Calculations on rhombohedral Sn₃ZrS₈ [R3̄m] (+1.5% isotropic strain within the (0001) plane) with PBEsol (remark: without LO-TO splitting) yield a maximum zone-center phonon frequency (no LO-TO splitting) of 323 cm-1.
With PBE, we obtain for orthorhombic PbSi₂C₃ [Imm2] (uniaxial [010] strain of +2.4%) (remark: without LO-TO splitting) a maximum zone-center phonon frequency (no LO-TO splitting) of 780 cm-1.
Calculations on Na4PtPd [R-3m] with PBEsol (remark: without LO-TO splitting) yield a maximum zone-center phonon frequency (no LO-TO splitting) of 179 cm-1.
With rev-vdW-DF2, we obtain for 1T-platinum(IV) sulfide (lattice fixed to that of PtSe₂) (remark: without LO-TO splitting) a maximum zone-center phonon frequency (no LO-TO splitting) of 303 cm-1. When PtS2 (P-3m1) is measured, the highest zone-centre phonon is 343 cm⁻¹ (film, Raman).
Calculations on a two-dimensional structure of ordered Zr₀.₅Ti₀.₅Se₂ (ε_biax = -0.8% in plane) with PET-OMat-S (machine-learned potential) (remark: without LO-TO splitting) yield a maximum zone-center phonon frequency (no LO-TO splitting) of 281 cm-1.
Calculations on wurtzite zinc(II) oxide [P6₃mc] (under uniaxial strain of +2.4% in the [0001] direction, other dimensions fixed) with CHGNet 0.3.0 (machine-learned potential) (remark: without LO-TO splitting) yield a maximum zone-center phonon frequency (no LO-TO splitting) of 449 cm-1. When ZnO (P63mc) is measured, the highest zone-centre phonon is 552 cm⁻¹ (the silent B1 mode, at 10 K, by inelastic neutron scattering, on a single crystal).
Calculations on hexagonal cadmium(II) sulfide (shear strain of +6.75% between the [0001] and [11̄00] directions) with Stillinger-Weber (force field) (remark: without LO-TO splitting) yield a maximum zone-center phonon frequency (no LO-TO splitting) of 387 cm-1. Measurements on CdS (F-43m) find a highest zone-centre phonon of 246 cm⁻¹ (film, 4.1 nm, 100 K, in situ resonant Raman).
Calculations on AcH2 [Fm-3m] (-0.75% uniaxial strain along [111]) with PBEsol (remark: without LO-TO splitting) yield a maximum zone-center phonon frequency (no LO-TO splitting) of 955 cm-1.
Calculations on WZ indium(III) arsenide (shear strain of +2.25% between the [11̄00] and [112̄0] directions) with LDA (remark: without LO-TO splitting) yield a maximum zone-center phonon frequency (no LO-TO splitting) of 217 cm-1. Experimentally, InAs (P63mc) has a highest zone-centre phonon of 217.2 cm⁻¹ (nanostructure, 78 K, Raman scattering).
Calculations on orthorhombic ordered Si₀.₅Ge₀.₅ [Pmma] with GFN1-xTB (tight binding) (remark: without LO-TO splitting) yield a maximum zone-center phonon frequency (no LO-TO splitting) of 434 cm-1. As measured, Si0.5Ge0.5 (diamond-type random alloy, Fd-3m) has a highest zone-centre phonon of 490 cm⁻¹ (film, 300 K, Raman scattering).
With PBEsol, we obtain for rhombohedral Al₂GaIn₂P₅ [R3m] (uniaxial [11̄00] strain of +3.6%) (remark: without LO-TO splitting) a maximum zone-center phonon frequency (no LO-TO splitting) of 446 cm-1.
Calculations on B2 ZnPd [Pm3̄m] with LDA (remark: without LO-TO splitting) yield a maximum zone-center phonon frequency (no LO-TO splitting) of 207 cm-1.
Calculations on trigonal Hg₈SSe₄Te₃ [P3m1] with PET-OMat-S (machine-learned potential) (remark: without LO-TO splitting) yield a maximum zone-center phonon frequency (no LO-TO splitting) of 230 cm-1.
Calculations on CsAgMgSe2 [P-4m2] with PET-OMat-S+D3(BJ) (machine-learned potential) (remark: without LO-TO splitting) yield a maximum zone-center phonon frequency (no LO-TO splitting) of 258 cm-1.
With LDA, we obtain for trigonal ZrSi₇C₈ [P3m1] (remark: without LO-TO splitting) a maximum zone-center phonon frequency (no LO-TO splitting) of 920 cm-1.
Calculations on rhombohedral Sb₂Ga₂PAs₃ [R3m] with MACE-MPA-0 (machine-learned potential) (remark: without LO-TO splitting) yield a maximum zone-center phonon frequency (no LO-TO splitting) of 347 cm-1.